Compound, Symmetry, Case, Method, Remark, Result, experimental value
CoGa2O4, Imma, on the r2SCAN+U structure, r2SCAN0, -, theoretical E_gap 3.84 eV, "CoGa2O4 (Fd-3m): optical gap = 3.55 eV (single crystal, melt-grown bulk, ellipsometry)"
MnCoNiLi3O6, No. 5, -, B3LYP, -, unit cell dimension a 4.996 Å; lattice parameter b 8.632 Å; c-axis length 5.050 Å; β 109.41 degrees, -
Nb2Tl4S11, No. 2, -, revTPSS, -, heat of formation -0.56 eV atom⁻¹, -
Ag2NbS8P2, No. 62, -, rev-vdW-DF2, -, volume per atom 21.1 A^3/atom, volume = 20.92 Å³/atom (diffraction)
Cd6Yb, No. 197, -, PBE0, -, unit cell dimension a 15.762 Å, a = 15.638 Å (diffraction)
TiFe2O4, No. 74, -, DFT (LDA), "in the model cell's axes, which needn't be the real crystal's", elastic constant C11 217 GPa; elastic constant C12 141 GPa; elastic constant C13 133 GPa; elastic constant C33 206 GPa; elastic constant C44 41.5 GPa; elastic constant C66 35.4 GPa, -
Gd(NO3)(OH)2, P21, -, revPBE+D3, -, Gd spin moment 6.84 μB, -
D03 Fe3Si, -, -, B3LYP, -, heat of formation -0.03 eV atom⁻¹, formation enthalpy = -93.8 kJ/mol (298 K)
IrSe2, Pnma, -, DFT-HSE06, -, theoretical E_gap 0.77 eV, "optical gap = 1.0 eV (orthorhombic, polycrystal, p-type, approximate value)"
CsCl-type PdLu, No. 221, -, r2SCAN+rVV10, -, atomisation energy per atom 5.46 eV atom⁻¹, -
hexagonal La2O3, -, -, "BEEF-vdW, Reuss's bound, as under hydrostatic pressure", -, incompressibility 105 GPa, "bulk modulus = 113 GPa (powder, high-pressure equation of state)"
orthorhombic FeLuO3, No. 62, -, BEEF-vdW, -, Fe spin moment 3.63 μB, "FeLuO3 (P63cm): ordered moment = 2.84 μB (for Fe, 6 K, neutron diffraction)"